Simulation summary

1. trigonal ordered Hf₀.₆Zr₀.₄S₁.₆Te₀.₄ (P3̄m1), neutral antisite Zr on the Hf sublattice (ZrHf) (site 2 of 2), 45-atom cell, from the pure elements: r²SCAN (remark: doubtful: it includes the strain energy of another functional's geometry) defect formation energy -0.01 eV
2. rhombohedral Na1 O6 Sr3 Ta1 (R3̄c), neutral Na vacancy (VNa), 44-atom cell: r2SCAN+D3(BJ)-ATM net spin moment of the cell 1 μB, largest spin moment on one atom 0.138 μB
3. tetragonal Ag5 Sc4 Zr1 (P4/mmm): r²SCAN volume 19.9 Å³/atom
4. cubic Ge2 Ir1 (Fm3̄m), (1 1 0) facet, 8.4 Å film: HSE06 density of states within about 0.2 eV of the Fermi level 0.321 states/eV per atom
5. Sc3GaO, (110) film, about 13 Å thick (on the ordered crystal's own axes), with Y for the outermost Sc: PBEsol theoretical band gap 0.00 eV
6. monoclinic Br1 Rh1 Te1 (C2/m), sheet, 3 layers: LDA mean electron mass 0.31 m_e
7. CoP2O7 (C2), neutral Co-on-P antisite, 30-atom cell, from the pure elements: BEEF-vdW (remark: doubtful: it includes the strain energy of another functional's geometry) defect formation energy 5.01 eV
8. monoclinic Rh1 S4 Ti2 (C2/m): PBEsol lowest optical phonon at the zone centre (negative if imaginary) 150.2 cm⁻¹
9. orthorhombic Hf1 Nb2 O8 V1 (Cmmm), P substitutional on O (P(O)) (next to 1 Hf and 2 Nb), 1 in 16: HSE06 net spin moment of the cell 5 μB, largest spin moment on one atom 1.948 μB
10. RbNaPtC6N6 (P312): r²SCAN volume 19.7 Å³/atom
11. rhombohedral As8 Pd3 Rh1 (R3̄), Au substitutional on Pd (AuPd), 1 in 6: MS0 (remark: doubtful: it includes the strain energy of another functional's geometry) substitution energy 0.61 eV
12. rhombohedral Au3 Bi2 Fr1 K2 (R3̄m): r²SCAN elastic constant C33 33.52 GPa, elastic constant C44 14.54 GPa, Poisson's ratio (Hill average) 0.283, longitudinal speed of sound in a polycrystal 2.010 km/s, transverse speed of sound in a polycrystal 1.106 km/s, elastic Debye temperature 113.5 K
13. graţianite (MnBi₂S₄), neutral antisite S on the Mn sublattice (SMn) (site 1 of 2), 28-atom cell: r2SCAN+rVV10 (remark: not the ground state) net spin moment of the cell 13 μB, largest spin moment on one atom 4.387 μB
14. CsRbLa2O4 (P-6m2): PBEsol elastic constant C13 32.05 GPa, elastic constant C33 105.0 GPa, elastic constant C44 16.90 GPa, Poisson's ratio (Hill average) 0.307, longitudinal speed of sound in a polycrystal 4.396 km/s, transverse speed of sound in a polycrystal 2.321 km/s
15. orthorhombic Ag1 C1 N1 O1 (Cmcm): r2SCAN+D3(BJ) energy of formation 0.36 eV/atom
16. triclinic Ba3 Cs2 Cu2 S10 Sb2 (P1̄), Sn substitutional on Sb (SnSb), 1 in 4: LDA (remark: doubtful: it includes the strain energy of another functional's geometry) substitution energy 0.30 eV
17. rock-salt cadmium sulfide, Ca substitutional on Cd (CaCd), 1 in 16: HISS theoretical widest gap near the Fermi level 1.655 eV, theoretical gap between filled and empty levels 1.655 eV; vs experimental value: undoped CdS (P63mc): band gap 2.42 eV (bulk)
18. CoIn8 (P31m), neutral In vacancy (next to 9 In), 27-atom cell: PBEsol density of states within about 0.4 eV of the Fermi level 0.578 states/eV per atom
19. monoclinic ordered Mg₀.₅Zn₀.₅Se₀.₇₅Te₀.₂₅ (Cm), neutral Zn vacancy (VZn) (next to 4 Se), 32-atom cell, from the pure elements: AM05 (remark: doubtful: it includes the strain energy of another functional's geometry) defect formation energy 3.34 eV
20. rhombohedral Cl1 Cs1 O3 (R3m): LDA (remark: doubtful: it includes the strain energy of another functional's geometry) energy of formation -1.10 eV/atom; vs experimental value: formation enthalpy -395.8 kJ/mol (single crystal, 298 K)
21. L12 PtNi₃, Be substitutional on Ni (BeNi), 1 in 24: r²SCAN substitution energy -0.66 eV
22. AgGaSSe (I212121), Hg substituting for Ag, 1 in 10: HSE06 theoretical widest gap near the Fermi level 1.461 eV, theoretical gap between filled and empty levels 0.000 eV; vs experimental value: AgGaSSe (alloy, I-42d): band gap 2.33 eV (nanostructure, UV-vis absorption edge extrapolation)
23. NbB2 (P-3m1), Cl substituting for B, 1 in 36: HSE06 (remark: doubtful: it includes the strain energy of another functional's geometry) substitution energy 9.08 eV
24. monoclinic Be2 Cd2 S7 Zn3 (Cm), Cu substitutional on Cd (CuCd) (site 2 of 2), 1 in 6: r²SCAN lattice constant a 12.53 Å, lattice constant b 3.720 Å, lattice constant c 11.52 Å, mean distance from the doped site to its 4 nearest neighbours 2.314 Å, change in volume per atom -1.600 %
25. orthorhombic Al1 Ga1 N1 P1 (Pmn2₁), neutral N self-interstitial (Nᵢ), 32-atom cell: sX-LDA (remark: doubtful) net spin moment of the cell 1 μB, largest spin moment on one atom 0.311 μB
26. rhombohedral Al1 Co15 Si16 (R3): r²SCAN theoretical gap between filled and empty levels 0.000 eV
27. rhombohedral In1 Sc1 Te2 (R3̄m), (112̄0) facet, 10.4 Å film: PBEsol density of states within about 0.2 eV of the Fermi level 0.269 states/eV per atom
28. NaP (P212121): r²SCAN volume 21.1 Å³/atom; vs experimental value: volume 21.60 Å³/atom (diffraction)
29. Co2BiO6 (P-31m), (11-20) surface, 7.3 Å film: r²SCAN density of states within about 0.2 eV of the Fermi level 0.263 states/eV per atom, spin polarisation near the Fermi level -75.54 %, largest spin moment on one atom 2.041 μB
30. tetragonal ordered Hg₀.₅Zn₀.₅Se (I4̄2d): PET-OMat-S (machine-learned potential) bulk modulus 48 GPa
31. rhombohedral Ba1 Co1 F6 (R3̄m), (112̄0) facet, 3.6 Å film: r2SCAN+SOC net moment 0.62 μB/atom
32. orthorhombic Ir1 Pt1 Si2 Zr2 (Pmn2₁), (1 0 0) facet, 7.8 Å film: SCAN+rVV10 work function 4.56 eV